| crystal | symmetry | case | theory | remark | result | expt. |
|---|---|---|---|---|---|---|
| PtPdSi₂ | No. 26 | +1.5% shear strain between [010] and [100] | DFT-PBEsol | - | electronic density of states near the Fermi level (within about 0.2 eV) 0.241 states/eV per atom; strain energy Es 0.893 meV per atom; tangential stress 1.290 GPa | - |
| Ru₂N | No. 166 | - | PW91 | - | electronic density of states near the Fermi level (within about 0.2 eV) 1.089 states/eV per atom; mean carrier speed at the Fermi energy 4.258 10⁵ m/s | - |
| VMoS₄ | - | two-dimensional structure, on the lattice of NbMoS4 | optB86b-vdW | - | electronic density of states near the Fermi level (within about 0.2 eV) 0.492 states/eV per atom | - |
| WMoO6 | P4/mmm | - | WC | doubtful | electronic density of states near the Fermi level (within about 0.2 eV) 0.098 states/eV per atom | - |
| bismuth ferrite | No. 161 | -1% biaxial strain in the (0001) plane | DFT-PBE | not the ground state | electronic density of states near the Fermi level (within about 0.2 eV) 0.523 states/eV per atom; spin polarisation of the electronic states near the Fermi level -57.15 %; maximum local spin moment 3.402 μ_B | unstrained BiFeO3 (R3c): ordered moment 3.8 μB (for Fe, approximate) |
| L10 NiFe | No. 123 | +0.75% uniaxial strain along [001] | DFT (LDA) | - | electronic density of states near the Fermi level (within about 0.2 eV) 0.700 states/eV per atom; mean carrier speed at the Fermi energy 4.111 10⁵ m/s; spin polarisation of the electronic states near the Fermi level -32.34 %; maximum local spin moment 2.550 μ_B | unstrained NiFe (alloy, Fm-3m): ordered moment 2.6 μB (for Fe, neutron diffuse scattering) |
| MnFeCoIn | No. 216 | - | DFT-PBEsol | - | electronic density of states near the Fermi level (within about 0.2 eV) 1.264 states/eV per atom; mean carrier speed at the Fermi energy 1.762 10⁵ m/s; spin polarisation of the electronic states near the Fermi level -22.47 %; maximum local spin moment 2.484 μ_B | - |
| Sn₂Sb₂O₅ | No. 164 | on the lattice of Ge2Sb2O5 | DFT (LDA) | - | electronic density of states near the Fermi level (within about 0.2 eV) 0.128 states/eV per atom | - |
| MnP-type nickel monosilicide | No. 62 | -0.5% uniaxial strain along [010] | AM05 | - | electronic density of states near the Fermi level (within about 0.2 eV) 0.241 states/eV per atom; strain energy Es 0.035 meV per atom; σ (uniaxial, tension positive) -0.357 GPa | - |
| AlBNSb | Pmm2 | - | rev-vdW-DF2 | - | electronic density of states near the Fermi level (within about 0.2 eV) 0.244 states/eV per atom | - |
| ordered W₀.₅Mo₀.₅Co₃ | No. 187 | +1% uniaxial strain along [11-20] | vdW-DF2 | - | electronic density of states near the Fermi level (within about 0.2 eV) 0.707 states/eV per atom; spin polarisation of the electronic states near the Fermi level -16.07 %; maximum local spin moment 0.379 μ_B | - |
| VAu4 | I4/m | +2.4% biaxial strain in the (110) plane | DFT-PBEsol | - | electronic density of states near the Fermi level (within about 0.2 eV) 0.942 states/eV per atom; spin polarisation of the electronic states near the Fermi level 69.27 %; maximum local spin moment 1.742 μ_B; strain energy Es 10.62 meV per atom; mean biaxial stress (tension positive) 4.126 GPa | unstrained VAu4 (I4/m): ordered moment 1 μB (for V, pulsed-field magnetization) |
| D022 NbPd₃ | - | +1.2% biaxial strain in the (100) plane | DFT (r2SCAN) | - | electronic density of states near the Fermi level (within about 0.2 eV) 0.457 states/eV per atom; mean carrier speed at the Fermi energy 4.737 10⁵ m/s; strain energy Es 3.111 meV per atom; mean biaxial stress (tension positive) 2.679 GPa | - |
| CaIrO3 | Cmcm | - | optB88-vdW | - | electronic density of states near the Fermi level (within about 0.2 eV) 0.634 states/eV per atom; spin polarisation of the electronic states near the Fermi level -7.15 %; maximum local spin moment 0.245 μ_B | - |
| Hf₃V₂N₅ | No. 166 | - | DFT-PBE | doubtful | electronic density of states near the Fermi level (within about 0.2 eV) 0.510 states/eV per atom; spin polarisation of the electronic states near the Fermi level 21.41 %; maximum local spin moment 0.678 μ_B | - |
| Mg₂Co₃Ni₃C₂ | No. 99 | - | DFT (r2SCAN) | - | electronic density of states near the Fermi level (within about 0.2 eV) 0.647 states/eV per atom; energy relative to the Pmmm ordering 5.066 meV per atom | - |